First-principles data

PBEsol predicts that a (010)-oriented MnP-type PtGe surface (slab thickness = 9.2 Å) has a WF of 4.9 eV.

r2SCAN gives a (110)-oriented K2NaAlF6 surface (Fm-3m) (slab thickness = 8.6 Å) an average nearest-neighbour interatomic distance of 2.019 Å, a slab thickness between the outermost nuclei of 8.066 Å and a closest atom–atom distance of 1.751 Å.

rigid-ion Morse (force field) gives the (010) surface of TiGeO4 (Cmmm) (16.1 Å film) a specific surface energy of 1.7 J/m2.

PBEsol predicts that the (100) surface of rutile VO2 (P42/mnm) (6.8 Å film) has a N(E) within ~0.2 eV of EF of 0.427 states/eV per atom, a spin polarization near the Fermi level of 77.14 % and a maximum spin magnetic moment on a single atom of 1.057 Bohr magnetons.

LDA predicts that a thin (001)-oriented layer of TiO2 (about 9 Å thick, with selenium in place of the outermost oxygen) has a WF of 5.7 eV.

r2SCAN+rVV10 predicts that an atomically thin sheet of ZrSiTe (P4/nmm) (1L) has a cleavage energy of 0.4 J/m2.

PBEsol predicts that a (110)-oriented CrTaO4 surface (I41md) (slab thickness = 9.3 Å) has an average nearest-neighbour interatomic distance of 1.900 Å, a slab thickness between the outermost nuclei of 8.938 Å and a closest atom–atom distance of 1.860 Å.

HSE06 predicts that a (11-20)-oriented Li4SSe surface (R-3m) (slab thickness = 8.3 Å) has a calculated band-gap energy of 4.2 eV.

PET-OMat-S (machine-learned potential) predicts that the (100) surface of Ti2CoNiSi2 (Pmn21) (5.5 Å film) has a specific surface energy of 2.4 J/m2.

MACE-MPA-0 (machine-learned potential) gives the (010) surface of α-V2O5 (Pmmn) (5.8 Å film) a specific surface energy of 0.6 J/m2.

r2SCAN+D3(BJ) gives a vanadium-on-titanium substitution in HfTiS4 (P3m1) (site fraction 1/4) a lattice constant a of 3.518 Å, a cell parameter along the c axis of 11.67 Å, an average distance from the dopant site to its 6 nearest neighbors of 2.417 Å and a per-atom volume change ΔV/V0 of -0.796 %.

PBE gives the point defect Bi_{Si} in Mg2TiSiO6 (R3) (site fraction 1/4) a calculated max. energy gap near EF of 1.523 eV and a calculated gap between the highest occupied and lowest unoccupied levels of 0.161 eV.

LDA predicts that HfGeO4 (Cmmm) has a bulk modulus B0 of 250 GPa. As measured, HfGeO4 (I41/a) has a bulk modulus of 242 GPa.

rSCAN predicts that Cu2MnSiS4 (Pmn21) (remark: doubtful: it includes the strain energy of another functional's geometry) has a formation energy per atom of -0.7 eV per atom.

vdW-DF-cx gives a (11-20) film of Ta2AsP (about 10 Å thick, with Sb for the outermost As) an IP of 4.4 eV.

PBE gives a neutral N vacancy (site 4 of 4) in Hf2TiCN2 (P3m1) (36-atom cell, from the pure elements) a formation energy of 3.2 eV.

LDA gives the point defect Zn_{Rh} (site 1 of 3) in Ru2Rh3Co3 (P3m1) (16.7% Zn-doped) a N(E) within ~0.4 eV of EF of 1.357 states/eV per atom, a spin polarization near the Fermi level of -9.18 %, a total spin magnetic moment of the cell of 6.765 Bohr magnetons and a maximum spin magnetic moment on a single atom of 1.810 Bohr magnetons.

PBEsol predicts that Pd4Sb4Te3Se (R3) has a N(E) within ~0.4 eV of EF of 0.428 states/eV per atom and an excess enthalpy over a mechanical mixture of P213 PdSbSe and P213 PdSbTe of 9.545 meV per atom.

PBE gives InSb-I a lattice constant a of 6.635 Å. When InSb (F-43m) is measured, a = 6.479 Å (zincblende).

PBE gives ScGa3C3 (P63/mmc) a calculated max. energy gap near EF of 0.405 eV and a calculated gap between the highest occupied and lowest unoccupied levels of 0.405 eV.

PBEsol predicts that the point defect V_{S}^{×} in In2CS (R3m) (pure-element reservoirs, 28-atom supercell) has a formation energy of 2.4 eV.

PET-OMat-S (machine-learned potential) gives Zn4S3Te (P3m1) (remark: without LO-TO splitting) a top zone-centre optical mode of 317 cm-1.

WC gives a (110)-oriented antifluorite Li2S surface (slab thickness = 10.1 Å) an electron affinity of 2.0 eV.

PBE predicts that the (010) surface of Ta2VCN2 (Amm2) (9.0 Å film) has a specific surface energy of 3.2 J/m2.

PBE+D4 predicts that the point defect Sb_{Te} in In4TeSeS2 (P3m1) ((0001) biaxial strain ε∥ = -1.5% (ordered-cell indexing), 1 of 4 sublattice sites) (remark: doubtful: the moment doesn't fit the electron count, so bands are partly filled on this k-mesh) has a total spin magnetic moment of the cell of 0.560 Bohr magnetons and a maximum spin magnetic moment on a single atom of 0.268 Bohr magnetons.

LAK predicts that Co2PtNi9 (P4/mmm) has a N(E) within ~0.4 eV of EF of 0.942 states/eV per atom, a spin polarization near the Fermi level of -70.90 % and a maximum spin magnetic moment on a single atom of 2.105 Bohr magnetons.

PBEsol gives BN (P-6m2) an effective mass of electrons of 0.83 m_e.

r2SCAN predicts that LaAg2 (Imma) has a N(E) within ~0.4 eV of EF of 0.754 states/eV per atom.

rev-vdW-DF2 predicts that an atomically thin sheet of TaMoAs2I2 (Cm) (1L) (remark: doubtful: it includes the strain energy of another functional's geometry) has a formation energy per atom of 0.0 eV per atom.

LDA predicts that the (10-10) surface of wurtzite GaN (P63mc) (11.2 Å film) has an IP of 6.0 eV. In the lab, GaN (P63mc) shows an ionisation energy of 7.5 eV (p-type; sum of electron affinity and band gap).

LAK gives a (010)-oriented orthorhombic PbF2 surface (slab thickness = 5.8 Å) an IP of 6.4 eV.

PBEsol predicts that stishovite (SiO2) (P42/mnm) (biaxially strained by +1% in the (001) plane) has a lattice constant a of 4.236 Å. Experimentally, unstrained SiO2 (P42/mnm) has a = 4.179, c = 2.665 Å (powder).